1. Cu2ZnGeO4 (space group P2/c): DD-r²SCANH with spin-orbit coupling DD-r²SCANH Eg(min. direct) − Eg(fundamental) 0.11 eV
2. ThCu2Sn2 intermetallic (space group P4/nmm): r²SCAN+rVV10 mass density 9.66 g/cm^3, E_coh per atom 4.72 eV per atom, N(EF) 0.21 per eV per atom
3. YScAu2 intermetallic (space group Fm-3m): r²SCAN+rVV10 volume per atom 21.0 A^3/atom
4. CrVO5 (space group Pmn21): r²SCAN+U (remark: the magnetic order is undecided) net spin moment 0.14 μB/atom
5. NbSe2Cl2 (space group P-1): r²SCAN+rVV10 volume per atom 23.8 A^3/atom; vs measured: volume = 23.68 Å³/atom (diffraction)
6. baddeleyite-type niobium oxynitride: HSE calculated bandgap 2.76 eV; vs measured: NbON (P21/c): optical gap = 2.1 eV (at an unstated temperature, on a film)
7. CuGaO₂ with Mg and Ag doping levels of 10^18.5 and 10^20.5 cm⁻³ (growth conditions: 950 °C, anion share 1, copper share 1): our DFT code (r²SCAN) log₁₀ of the valence-band hole concentration in cm⁻³ 19.81, log10 concentration at the solubility limit (at./cm³) 21.46
8. TbTc2Si2 (terbium technetium silicide) (space group I4/mmm): r²SCAN ΔHf -0.67 eV per atom
9. Cu deposited on Cu(100) at 380 K at a rate of 1.5 ML/s: PBE hop and exchange barriers with kinetic Monte Carlo share of atoms swapped into the seed layer 0.0 %
10. Ca2NiMnO6 (calcium nickel manganese oxide) (space group R3): r²SCAN+U (remark: the magnetic order is undecided) net spin moment 0.30 μB/atom
11. C in Al12Ga24N36: HSE06 with charge correction, and PBE+U band edges corrected to HSE06 transition level referenced to the VBM 1.215 eV
12. B2 IrAl (space group Pm-3m), (211) surface: GGA-PBE specific surface energy 2.12 J/m^2
13. PdCuH (palladium copper hydride) (space group P4/mmm): r²SCAN+rVV10 net spin moment 0.00 μB/atom
14. Pt3P2 (platinum phosphide) (space group Pccn), (011)-oriented surface: r²SCAN specific surface energy 1.30 J/m^2
15. In4As3Sb (strain: −2%): VASP (mBJ) radiative recombination coefficient B 0.160 10⁻¹⁰ cm³/s, log10(direct Auger coefficient Cp) -25.91 cm⁶/s, lower of the Γ–X and Γ–L valley separations 0.783 eV
16. CuInSe2:Zn ([Zn] = 10^15 cm⁻³, growth temperature 350 °C, anion share 1, Cu share 0.86): VASP (PBEsol) log₁₀ of the valence-band hole concentration in cm⁻³ 20.73, EA − EV 0.0386 eV, log10 of the number of compensating elementary charges per cm³ 18.4, chemical potential excess over saturation -0.778 eV
17. Be-doped BP (10^19.45 cm⁻³) grown at 1100 °C with an anion share of 0.6: VASP (PBEsol) log₁₀ of the valence-band hole concentration in cm⁻³ 19.45, log10 concentration at the solubility limit (at./cm³) 19.40, chemical potential excess over saturation 0.0202 eV
18. Ca2ErH3 (calcium erbium hydride) (space group P3m1): r²SCAN mass density 3.69 g/cm^3, energy above the convex hull of competing phases 75 meV atom⁻¹, N(EF) 0.13 per eV per atom
19. ThNi intermetallic (space group P2_1/m): GGA-PBE mass density 11.17 g/cm^3, energy above the convex hull of competing phases -27 meV atom⁻¹, E_coh per atom 5.96 eV per atom, N(EF) 0.94 per eV per atom
20. Ba2BiInO6 (barium bismuth indium oxide) (space group R-3): r²SCAN volume per atom 15.2 A^3/atom
21. Ge(OMe)4, 200 °C: our DFT code (PBE-D3) ΔEr on the oxide surface -0.19 eV, log₁₀ of the selectivity S for oxide 0.23, log₁₀(exposure to coat the hole/(Pa·s)) 5.93, log₁₀ of the coated fraction of the slower-reacting surface -0.08
22. Li4Lu5Po8Te2 (space group P-3m1): r²SCAN+rVV10 mass density 8.26 g/cm^3, E_coh per atom 4.00 eV per atom, N(EF) 0.189 per eV per atom
23. Pd3Pt/Ag/Pd(111) at −0.5% strain, 0 °C: RPBE normalized first moment of the d-projected DOS -1.61 eV, E_exch with layer 2 (minimum) -0.08 eV, E_ads(CO) -1.50 eV
24. Si(111) with coverages θ_H = 2/3 and θ_I = 1/3 at strain ε = +0.5%: VASP (PBE) grafting energy E_graft -0.247 eV per site, surface ionization potential 4.99 eV, electron affinity χs 4.45 eV
25. ZnBe3Te4 (zinc beryllium telluride) (space group P3m1): r²SCAN+rVV10 volume per atom 23.8 A^3/atom
26. K3HfBeP3 (space group Pmn21), (010) surface: r²SCAN+rVV10 E_vac − EF 1.57 eV
27. CaCd4Cl10 (calcium cadmium chloride) (space group R-3m): r²SCAN+rVV10 mass density 3.71 g/cm^3, energy above the convex hull of competing phases 12 meV atom⁻¹, E_coh per atom 3.07 eV per atom
28. CaMgSi (space group P63/mmc), (0001) surface: r²SCAN (remark: perhaps lowered by a distortion) specific surface energy 0.78 J/m^2
29. 1100 °C-grown diamond (C) B-doped to 10^19 cm⁻³: VASP (PBEsol) log₁₀ of the valence-band hole concentration in cm⁻³ 17.73, chemical potential excess over saturation -0.200 eV
30. Be center in 25-nm-thick Ga17In19N36: VASP (PBE+U) transition level referenced to the VBM 0.6974 eV, log₁₀ of the Shockley-Read-Hall (SRH) carrier lifetime -9.60 s, decimal logarithm of the internal quantum efficiency at 10 amperes per square centimetre -2.87 %
31. orthorhombic VIr, (110)-oriented surface: r²SCAN+rVV10 E_vac − EF 4.56 eV
32. Gd3Y2Pt2Pb intermetallic (space group C2/m): r²SCAN (remark: the magnetic order is undecided) net spin moment 0.00 μB/atom